Simulation summary

tetragonal ordered Ge₀.₅Si₀.₅S₂ [I4̄] | QSGW with the vertex | band gap by QSGW with the vertex 4.44 eV | least direct gap by QSGW with the vertex 4.62 eV
orthorhombic AlInZnO₄ [Cmcm] | QSGW with the vertex | band gap by QSGW with the vertex 5.02 eV | least direct gap by QSGW with the vertex 5.20 eV
chalcopyrite zinc silicon arsenide | QSGW with the vertex | band gap by QSGW with the vertex 2.03 eV | least direct gap by QSGW with the vertex 2.03 eV [measured: band gap 1.7 eV, smallest direct gap 2.13 eV (300 K, A transition, electroreflectance)]
beta-silicon nitride | QSGW with the vertex | band gap by QSGW with the vertex 7.46 eV | least direct gap by QSGW with the vertex 7.68 eV [measured: Si3N4 (amorphous): band gap 5.0 eV (approximate value); Si3N4 (cubic spinel, Fd-3m): band gap 4.8 eV (powder, soft X-ray absorption and emission spectroscopy)]
tetragonal Al₂CS [I4̄2d] | QSGW with the vertex | band gap by QSGW with the vertex 3.18 eV | least direct gap by QSGW with the vertex 3.18 eV
orthorhombic ordered CdTe₀.₂₅Se₀.₇₅ [Pmm2] | QSGW with the vertex | band gap by QSGW with the vertex 1.72 eV | least direct gap by QSGW with the vertex 1.72 eV
4H-germanium | QSGW with the vertex | band gap by QSGW with the vertex 0.65 eV | least direct gap by QSGW with the vertex 0.65 eV
rhombohedral Sc₂CS [R3̄m] | QSGW with the vertex | band gap by QSGW with the vertex 0.39 eV | least direct gap by QSGW with the vertex 1.17 eV